Formula & Symmetry & Case & Theory & Remark & Result & experiment \\
\hline
Pd4Si3Ge & R3 & - & PW91 & doubtful: the average over energy may be far from the value at the Fermi level itself, and can even change the other way & mean density of states in a window of roughly ±0.4 eV centred on E$_F$ 0.364 states/eV per atom & - \\
N$_6$Nb$_3$Ta$_2$Zr & Cm, #8 & - & AM05 & - & mean density of states in a window of roughly ±0.4 eV centred on E$_F$ 0.273 states/eV per atom & - \\
MoNbSSe$_3$ & P3m1, #156 & Ta on the Nb site (next to 3 S and 3 Se), 25% Ta doping & r²SCAN+D3(BJ) & - & mean density of states in a window of roughly ±0.4 eV centred on E$_F$ 0.352 states/eV per atom & - \\
AlAsCo$_2$La$_2$ & P4mm, #99 & neutral missing As atom, 24-atom simulation cell & GGA-PBE & - & mean density of states in a window of roughly ±0.4 eV centred on E$_F$ 0.922 states/eV per atom; spin polarization around the Fermi energy 1.63 %; total magnetic moment per cell 1.534 μB; maximum site-projected spin moment 0.339 μB & - \\
Al$_3$CuPt & P3m1, #156 & neutral missing Al atom (next to 6 Al, 3 Cu and 2 Pt), 45-atom supercell at +2% (0001) epitaxial strain & DFT-LDA & doubtful & mean density of states in a window of roughly ±0.4 eV centred on E$_F$ 0.195 states/eV per atom & - \\
TaW2 & Fmmm & neutral W vacancy, under -1.2% of biaxial strain in the (001) plane ({110} on the underlying cubic axes), 36-atom cell & r²SCAN & - & mean density of states in a window of roughly ±0.4 eV centred on E$_F$ 0.560 states/eV per atom & - \\
Ir$_2$TiZn & Fm$\bar{3}$m, #225 & W on the Ti site, 7.69% W doping & r²SCAN & doubtful & mean density of states in a window of roughly ±0.4 eV centred on E$_F$ 0.261 states/eV per atom & - \\
Au$_2$MgPbSn$_2$ & R3m, #160 & In on the Pb site, 1 out of 4 & DFT-LDA & - & mean density of states in a window of roughly ±0.4 eV centred on E$_F$ 0.377 states/eV per atom & - \\
As$_2$Ni$_4$Zr & P4$_2$/mnm, #136 & Al on the Ni site, 6.25% Al doping & BLYP & - & mean density of states in a window of roughly ±0.4 eV centred on E$_F$ 0.658 states/eV per atom & - \\
hP12-tungsten diboride & P6$_3$/mmc, #194 & neutral missing B atom (site 1 of 3), 48-atom simulation cell & GGA-PBEsol & - & mean density of states in a window of roughly ±0.4 eV centred on E$_F$ 0.293 states/eV per atom & - \\
Ge$_3$IrLa & I4mm, #107 & neutral missing La atom, 25-atom simulation cell & RPBE & - & mean density of states in a window of roughly ±0.4 eV centred on E$_F$ 0.357 states/eV per atom & - \\
rock-salt TiN & Fm-3m & - & DFT-LDA & - & mean density of states in a window of roughly ±0.4 eV centred on E$_F$ 0.412 states/eV per atom & - \\
ordered Zr$_{0.5}$Ti$_{0.5}$H$_2$ & C2/m, #12 & - & MS2 & - & mean density of states in a window of roughly ±0.4 eV centred on E$_F$ 0.302 states/eV per atom & - \\
TiTaC2 & R-3m & Zr substituting for Ta, 1 in 8 & r²SCAN & - & mean density of states in a window of roughly ±0.4 eV centred on E$_F$ 0.260 states/eV per atom & - \\
C$_2$GeTi$_3$ & P6$_3$/mmc, #194 & - & GGA-PBEsol & - & mean density of states in a window of roughly ±0.4 eV centred on E$_F$ 0.306 states/eV per atom & - \\
rocksalt zirconium(III) nitride & - & - & GGA-PBEsol & - & mean density of states in a window of roughly ±0.4 eV centred on E$_F$ 0.324 states/eV per atom; polycrystalline shear modulus in the Voigt-Reuss-Hill approximation 162.0 GPa; Young's modulus E in the Hill approximation 405.1 GPa; elastic modulus C$_{11}$ 599.8 GPa; elastic modulus C$_{12}$ 105.6 GPa; elastic modulus C$_{44}$ 121.4 GPa & shear modulus 153 GPa (rock salt, average shear modulus), Young's modulus 510 GPa (fcc), C11 471 GPa (295 K, neutron scattering), C12 88 GPa (295 K, neutron scattering), C44 138 GPa (rock salt) \\
CdAg & R-3m & - & GGA-PBE & - & mean density of states in a window of roughly ±0.4 eV centred on E$_F$ 0.265 states/eV per atom; isotropically averaged Drude plasma energy 8.966 eV; unscreened plasma energy in the basal plane 8.950 eV; Drude plasma energy ħω_p along the c axis 8.999 eV; directionally averaged resistivity–mean free path product 9.225 10⁻¹⁶ Ω m²; resistivity–mean free path product in the basal plane 9.257 10⁻¹⁶ Ω m² & - \\
WIr3O8 & P2/m & - & rSCAN & - & mean density of states in a window of roughly ±0.4 eV centred on E$_F$ 0.486 states/eV per atom & - \\
IrPtSi$_2$ (100) & Pmn2$_1$, #31 & 5.3 Å slab & GGA-PBEsol & - & mean density of states in a window of roughly ±0.4 eV centred on E$_F$ 0.427 states/eV per atom & - \\
CaCd$_3$Si & P4/nmm, #129 & - & GGA-PBE & - & mean density of states in a window of roughly ±0.4 eV centred on E$_F$ 0.374 states/eV per atom & - \\
trigonal platinum dibismuthide & P31m, #157 & - & GGA-PBEsol & - & mean density of states in a window of roughly ±0.4 eV centred on E$_F$ 0.415 states/eV per atom & - \\
Fe2O3 & R-3c & neutral O vacancy, 40-atom cell & rSCAN & - & mean density of states in a window of roughly ±0.4 eV centred on E$_F$ 0.508 states/eV per atom; spin polarization around the Fermi energy -14.40 %; total magnetic moment per cell 46.16 μB; maximum site-projected spin moment 3.712 μB & - \\
AuCuNi$_4$Sn$_2$ & R$\bar{3}$m, #166 & Fe on the Ni site (next to 3 Au, 1 Cu, 6 Ni and 4 Sn), 1 out of 16 & GGA-PBEsol & - & mean density of states in a window of roughly ±0.4 eV centred on E$_F$ 0.575 states/eV per atom; spin polarization around the Fermi energy -9.40 %; total magnetic moment per cell 2.513 μB; maximum site-projected spin moment 2.157 μB & - \\
hexagonal pentatantalum trisilicide & - & - & revTPSS & - & mean density of states in a window of roughly ±0.4 eV centred on E$_F$ 0.610 states/eV per atom & - \\